Calculated properties

1. orthorhombic NbMoCo<sub>2</sub>Si<sub>2</sub> (Pmn2<sub>1</sub>): DFT-PBE lattice parameter a 3.612 Å, lattice constant b 6.163 Å, c 7.005 Å, calculated density 7.728 g cm⁻³, average distance from each atom to its closest neighbor 2.378 Å, mean bond length at the Nb site for 11-fold coordination 2.726 Å
2. cubic zirconium oxide sulfide: DFT-PBE lattice parameter a 5.744 Å, calculated density 4.882 g cm⁻³, average distance from each atom to its closest neighbor 2.260 Å, mean bond length at the S site for 11-fold coordination 2.940 Å [measured: a = 5.701 Å (single crystal, 295 K, single-crystal X-ray diffraction), density 4.87 g/cm³ (cubic)]
3. orthorhombic scandium orthotantalate (Cmmm): DFT-PBE lattice parameter a 6.712 Å, lattice constant b 6.931 Å, c 3.135 Å
4. tetragonal tetrapalladium sulfide (P-42<sub>1</sub>c): DFT-PBEsol lattice parameter a 5.100 Å, c 5.544 Å, calculated density 10.54 g cm⁻³, average distance from each atom to its closest neighbor 2.334 Å, closest atom–atom distance 2.334 Å [measured: a = 5.115, c = 5.59 Å (tetragonal, Pd4Se type), density 10.27 g/cm³ (single crystal, 298 K)]
5. trirutile-type MgBi<sub>2</sub>O<sub>6</sub>: DFT-r2SCAN lattice parameter a 4.843 Å, c 9.760 Å, calculated density 7.809 g cm⁻³, average distance from each atom to its closest neighbor 2.087 Å, mean bond length at the Bi site for 6-fold coordination 2.106 Å [measured: a = 4.826, c = 9.719 Å (powder)]
6. CuAl2-type Ta<sub>2</sub>Ni (I4/mcm), zinc incorporated on the nickel sublattice (Zn<sub>Ni</sub>), 1 in 8: DFT-PBEsol lattice parameter a 6.187 Å, c 4.808 Å, ⟨d<sub>NN</sub>⟩ (dopant site, 10-fold coordination) 2.613 Å, atomic volume change ΔΩ/Ω<sub>0</sub> 0.808 %
7. Ru5Pt3 (C2), Au substituting for Pt (site 1 of 2), 8.33% Au: DFT-PBEsol lattice parameter a 9.159 Å, lattice constant b 4.714 Å, c 5.453 Å, ⟨d<sub>NN</sub>⟩ (dopant site, 12-fold coordination) 2.749 Å, atomic volume change ΔΩ/Ω<sub>0</sub> 0.397 %
8. Sn3Ge9Si4 (P3m1): DFT-PBEsol lattice parameter a 4.083 Å, c 26.80 Å
9. NbCd3 (Pm-3m): DFT-PBEsol lattice parameter a 4.231 Å, calculated density 9.431 g cm⁻³, average distance from each atom to its closest neighbor 2.992 Å, closest atom–atom distance 2.992 Å [measured: a = 4.215 Å (ordered Cu3Au type)]
10. orthorhombic Sc<sub>2</sub>YGaN<sub>4</sub> (Pmmm), silicon incorporated on the nitrogen sublattice (Si<sub>N</sub>) (next to 2 Ga, 2 Sc and 2 Y), 1 in 16: DFT-PBEsol lattice parameter a 3.282 Å, lattice constant b 4.727 Å, c 6.267 Å, ⟨d<sub>NN</sub>⟩ (dopant site, 6-fold coordination) 2.500 Å, atomic volume change ΔΩ/Ω<sub>0</sub> 4.801 %
11. trigonal InGa<sub>3</sub>Se<sub>3</sub>S (P3m1), aluminum incorporated on the gallium sublattice (Al<sub>Ga</sub>) (site 1 of 3), 1 in 12: r2SCAN+D3(BJ) lattice parameter a 3.769 Å, c 16.19 Å, ⟨d<sub>NN</sub>⟩ (dopant site, 4-fold coordination) 2.417 Å, atomic volume change ΔΩ/Ω<sub>0</sub> -0.056 %
12. MoB4 (Immm), zinc on the boron site, substitution level 1/20: DFT-PBEsol lattice parameter a 2.955 Å, lattice constant b 5.047 Å, c 5.828 Å, ⟨d<sub>NN</sub>⟩ (dopant site, 4-fold coordination) 2.099 Å, atomic volume change ΔΩ/Ω<sub>0</sub> 3.731 %
13. tetragonal lanthanum aluminium oxide (I4/mcm): DFT-PBE lattice parameter a 5.395 Å, c 7.683 Å
14. SnSSe (P3m1), Mo substituting for Sn (next to 6 S), 1 in 8: r2SCAN+rVV10 lattice parameter a 3.749 Å, c 11.97 Å, ⟨d<sub>NN</sub>⟩ (dopant site, 6-fold coordination) 2.455 Å, atomic volume change ΔΩ/Ω<sub>0</sub> -1.824 %
15. monoclinic Pt<sub>4</sub>GeSi<sub>3</sub> (P2<sub>1</sub>/m): DFT-r2SCAN lattice parameter a 8.247 Å, lattice constant b 3.624 Å, c 8.282 Å, lattice parameter β (conventional cell) 93.39 degrees
16. ScNbB2 (Pmn21): DFT-PBE lattice parameter a 3.163 Å, lattice constant b 6.478 Å, c 4.775 Å